## magnesium cadmium mercury oxide (Mg2CdHg3O6) (space group C2/m, no. 12)
evGW0@PBEsol results
calculated minimum direct band gap: 3.247 eV

## C6H2F4O2 (space group P21/c, no. 14), at 3 GPa
r2SCAN+rVV10 results
calculated minimum direct band gap: 3.280 eV

## fluorite-type SiO2 (space group Fm-3m)
HSE06 hybrid DFT results
calculated minimum direct band gap: 3.608 eV
relative energy E_rel (reference: Pa-3 structure): 807.0 meV/atom
lab value: SiO2 (P42/mnm): optical gap 8.75 eV (single crystal, 290 K, optical absorption threshold)

## MgTe (space group Fm-3m)
M06 results
calculated minimum direct band gap: 3.622 eV
lab value: MgTe (F-43m): band gap 3.5 eV (quoted in the Experimental column of Table 1)

## C2H5N3O3 (space group Cc, no. 9), at 3 GPa
HISS results
calculated minimum direct band gap: 5.339 eV

## ordered Mg0.125Zn0.875O (space group P3m1, no. 156)
r2SCAN meta-GGA results
calculated minimum direct band gap: 1.532 eV

## C14H4Br6N4 (space group P-1, no. 2)
HSE06+D3(BJ) results
calculated minimum direct band gap: 3.059 eV
arithmetic mean of the Voigt and Reuss shear moduli: 6.49 GPa
E_VRH: 16.50 GPa
νH: 0.271

## wurtz-kesterite Ag2ZnSiS4
HSE06 hybrid DFT results
calculated minimum direct band gap: 3.082 eV
hole conductivity effective mass (directional harmonic mean): 0.863 mₑ
lab value: band gap 3.28 eV (monoclinic, direct)

## lead aluminum niobium oxide (Pb2AlNbO6) (space group Fm-3m, no. 225), on the lattice of Ba2AlNbO6
DSH results
calculated minimum direct band gap: 4.875 eV

## cesium potassium silver antimonide (Cs3K2AgSb2) (space group R-3m, no. 166), -1.2% biaxial strain in the (10-10) plane
HSE06 hybrid DFT results
calculated minimum direct band gap: 1.940 eV
strain energy: 1.296 meV/atom
average in-plane stress (tensile positive): -0.404 GPa

## CuCNS (space group P63mc, no. 186)
HSE06 hybrid DFT results
calculated minimum direct band gap: 3.555 eV
lab value: CuCNS (rhombohedral beta-CuCNS, R3m): smallest direct gap 3.84 eV (film, UV-vis absorption)

## Cs6H2ClF3 (space group Cm)
GGA-PBEsol results
calculated minimum direct band gap: 3.179 eV

## AsSe2 (space group C2/m, no. 12), at 2 GPa
vdW-DF2 results
calculated minimum direct band gap: 0.401 eV

## CuAgIn2S3Te (space group Cm, no. 8)
MS2 results
remark: doubtful: the gap is so narrow that the bands may be crossed or inverted
calculated minimum direct band gap: 0.119 eV

## C5H5NTe3 (space group P-1, no. 2), +2.4% biaxial strain in the (001) plane
r2SCAN+D3(BJ) results
calculated minimum direct band gap: 0.587 eV

## InGaB2As4 (space group P1), -0.75% biaxial strain in the (001) plane
HSE06 hybrid DFT results
calculated minimum direct band gap: 0.912 eV

## magnesium aluminum gallium telluride (Mg2Al3GaTe8) (space group C2, no. 5)
HSE06 hybrid DFT results
calculated minimum direct band gap: 2.669 eV

## lutetium copper oxide (LuCuO2) (space group R-3m, no. 166), -1.6% uniaxial strain along [1-100]
HSE06 hybrid DFT results
calculated minimum direct band gap: 4.131 eV
strain energy: 2.187 meV/atom
uniaxial stress (+ tensile, − compressive): -2.635 GPa

## lead tin mercury selenide (Pb3Sn2HgSe6) (space group C2/m, no. 12)
HSE06 hybrid DFT results
remark: doubtful
calculated minimum direct band gap: 0.656 eV

## C3H8ClNO4 (space group P21/c, no. 14)
HSE06+D3 results
calculated minimum direct band gap: 8.334 eV

## rhombohedral BaBiO3
rSCAN results
calculated minimum direct band gap: 1.135 eV

## MgCdSe2 (space group P-6m2)
PBEsol+D3(BJ) results
calculated minimum direct band gap: 0.675 eV

## SbAlO3 (space group R3m, no. 160)
DFT-LDA results
calculated minimum direct band gap: 3.155 eV

## Pb7SSe5Te (space group R3m, no. 160), +1.5% uniaxial strain along [0001]
HSE06 hybrid DFT results
calculated minimum direct band gap: 0.851 eV

## niobium fluoride (NbF5) (space group P4/n, no. 85)
DD-r2SCANH results
calculated minimum direct band gap: 10.27 eV

## Nb2Re2S7Te (space group Pm, no. 6)
r2SCAN+rVV10 results
calculated minimum direct band gap: 1.183 eV

## C12H10P2Te2 (space group P1, no. 1), at 6 GPa
vdW-DF-cx results
calculated minimum direct band gap: 0.449 eV

## indium zirconium selenide (In2ZrSe3) (space group P21/m, no. 11), +2.4% biaxial strain in the (010) plane
DFT-LDA results
remark: doubtful: the gap is so narrow that the bands may be crossed or inverted
calculated minimum direct band gap: 0.049 eV

## Sb2Se2Te (space group R3m, no. 160), +0.75% shear strain between [11-20] and [1-100]
rev-vdW-DF2 results
calculated minimum direct band gap: 0.306 eV

## MgGeIn2Sb2O8 (space group Cm), on the lattice of MgGeAl2In2O8
HSE06 hybrid DFT results
calculated minimum direct band gap: 2.443 eV

## strontium lanthanum titanium oxide (SrLa2TiO6) (space group R-3, no. 148)
HSE06 hybrid DFT results
calculated minimum direct band gap: 4.955 eV
arithmetic mean of the Voigt and Reuss shear moduli: 52.38 GPa
E_VRH: 135.5 GPa
C11: 226.8 GPa
C12: 93.48 GPa
C13: 43.58 GPa

## C24H16S2 (space group P21/c)
rVV10 results
calculated minimum direct band gap: 1.805 eV